| crystal | symmetry | case | method | remark | result | lab value |
|---|---|---|---|---|---|---|
| Co | Fd3̄m, No. 227 | - | GGA-PBE | - | V/N 11.5 Å³/atom | Co (Fm-3m): volume 11.13 Å³/atom (diffraction) |
| SnSiO4 | Fmmm | - | MACE-MPA-0 (machine-learned potential) | - | E_form -2.12 eV atom⁻¹ | - |
| CuAuTe | Cmcm | - | GGA-PBE | - | E_form 0.05 eV atom⁻¹ | - |
| WOS | Cmmm | - | vdW-DF-C09 | - | V/N 14.2 Å³/atom | - |
| Cd5SeTe4 | I4/mmm | at 3 GPa | r²SCAN | - | volume change -4.766 % | - |
| ordered Zr₀.₅Hf₀.₅O₂ | P4/mmm, No. 123 | at 15 GPa | GGA-PBE | - | V/N 10.4 Å³/atom | - |
| Ti₂NbRu₃ | P4/mmm, No. 123 | - | MACE-MPA-0 (machine-learned potential) | - | softest optical mode frequency at q = 0 (negative if unstable) 82.25 1/cm | - |
| ordered WSe₀.₅Te₁.₅ | - | nanosheet, +0.75% uniaxial strain in its plane, at right angles to a shortest lattice vector | HSE06@PBE | doubtful | ionization potential 4.78 eV | - |
| MnS₂ | Fd3̄m, No. 227 | no spin | r2SCAN+rVV10 | - | theoretical bandgap energy 0.00 eV | MnS2 (Pa-3): band gap 2.0 eV (approximate value quoted from Zhou et al.) |
| Li4ZrCO6 | C2 | at 16 GPa | PBE0@PBE | - | theoretical minimum direct band gap 7.118 eV | - |
| cubic AlSb | - | - | PET-MAD-S 1.6 (machine-learned potential) | - | V/N 29.6 Å³/atom | volume 28.86 Å³/atom (diffraction) |
| Ga₆BSi₂ | P6̄2m, No. 189 | - | GGA-PBE | - | E_form 0.33 eV atom⁻¹ | - |
| MgCo₂Sn₂S₂ | C2/m, No. 12 | -4.5% biaxial strain in the (001) plane, other dimensions held | GGA-PBE | - | net magnetic moment μ 0.00 μ_B/atom | - |
| SrRuO3 | Pnma | +2.4% biaxial strain in the (100) plane | TPSS | - | theoretical bandgap energy 0.00 eV | unstrained SrRuO3 (Pnma): band gap 0 eV (a metal, no gap) |
| ordered Al₀.₅Ga₀.₅Sb | P4̄m2, No. 115 | - | GGA-PBEsol | - | V/N 28.8 Å³/atom | - |
| HfGeO4 | P-421m | +2.4% biaxial strain in the (001) plane | MACE-MPA-0 (machine-learned potential) | - | V/N 11.5 Å³/atom | unstrained HfGeO4 (I41/a): volume 10.34 Å³/atom (diffraction) |
| Ge₃Sb₄ | P31c, No. 159 | - | MACE-MPA-0 (machine-learned potential) | - | elastic stiffness c44 6.59 GPa; Poisson's ratio ν_H in the Hill approximation 0.394; longitudinal acoustic velocity (polycrystalline average) 2.661 km/s; polycrystalline transverse sound velocity 1.112 km/s; Debye characteristic temperature from elastic data 118.5 K | - |
| SnO₂ | C222₁, No. 20 | - | r²SCAN | - | electron effective mass 0.46 m_e | SnO2 (P42/mnm): electron mass 0.3 m_e (density-of-states) |
| LaBiAl₂O₆ | I4̄2m, No. 121 | - | PBE0@PBE | - | theoretical bandgap energy 4.55 eV | - |
| Hf₂Ta₃V₂C₇ | R3m, No. 160 | - | MACE-MPA-0 (machine-learned potential) | - | elastic stiffness c44 225.9 GPa | - |
| CoPt₃GeSi₃ | Pm, No. 6 | at 2 GPa | GGA-PBE | - | V/N 14.6 Å³/atom | - |
| AgNS2 | Imm2 | - | PBE+D3(BJ) | - | E_form 0.43 eV atom⁻¹ | - |
| ZrSeTe | P6̄m2, No. 187 | - | MS2 | - | DOS within ~0.2 eV of E_F 0.352 states/eV per atom | - |
| Ga₃ScO₆ | R3, No. 146 | - | GFN1-xTB (tight binding) | - | V/N 10.1 Å³/atom | - |